compound, symmetry, case, theory, remark, result, experiment
Ti9Au2Si2C6, R-3m, -, DFT-r2SCAN, -, net moment 0.0 μB/atom, -
GaNb3Si5, No. 63, -, DFT-r2SCAN, -, density 5.98 g/cm³; energy above competing phases 101 meV/atom; cohesive energy 5.47 eV/atom; states at Fermi level 0.42 per eV per atom, -
Ga5ZnZr2 (116), No. 119, -, DFT-r2SCAN, -, surface energy 1.3 J/m2, -
LiO10V4, No. 12, -, DFT-r2SCAN, -, volume 13 Å³/atom, -
Li8O6Th (0001), No. 148, -, DFT-r2SCAN, -, adsorption energy of whole CH4 in r2SCAN -0.09 eV, -
Ir2Na2O7, No. 109, -, DFT-r2SCAN, the magnetic order is undecided, net moment 0.0 μB/atom, -
AlBe2CuO4, No. 164, -, DD-r²SCANH with spin-orbit coupling, -, calculated band gap 4.5 eV, -
Cs2Cu2O6SnTi, No. 13, -, r²SCAN+rVV10, -, shear modulus 10 GPa; Young's modulus 27 GPa, -
Cu2Hg6Nb, No. 71, -, DFT-r2SCAN, -, volume 19 Å³/atom, -
Pd3Rb2S4, No. 69, -, r²SCANh, -, volume 25 Å³/atom, -
Y7AmB16, P6/mmm, -, DFT-r2SCAN, -, net moment 0.0 μB/atom, -
GeInSe, No. 166, -, "the study of doping limits (r²SCAN+rVV10, against HSE06's band edges)", -, p-type doping limit above the valence-band top -0.57 eV; n-type doping limit below the conduction-band bottom -0.64 eV, -
KMgBi, P4/nmm, start: r²SCAN, G₀W₀@r²SCAN, -, least direct gap by G0W0 from r2SCAN 1.32 eV; excess of the least direct gap over the band gap by G0W0 from r2SCAN 0.00 eV, "band gap 0.02 eV (single crystal, 5.2 K, scanning tunnelling spectroscopy)"
F3H2RbSi, No. 160, -, DFT-HSE06, -, calculated least direct gap 7.83 eV, -
Fe3NiZr2 (21-31), No. 166, -, DFT-r2SCAN, -, surface energy 2.4 J/m2, -
O9Rb6W2, No. 87, -, DFT-r2SCAN, -, bulk modulus 19 GPa, -